DFT results

Crystal  Space group  Method  Bulk modulus B0 [GPa]  measured
CuTa₃O₈  No. 189  r2SCAN  274  -
TaSi₂N₄  No. 194  r2SCAN  109  -
BaCr₂VO₆  No. 12  r2SCAN+U  119  -
O'3-NaNiO₂  No. 12  r2SCAN+U  126  bulk modulus 119.6 GPa (monoclinic Jahn-Teller distorted layered, 290 K, high-pressure neutron powder diffraction)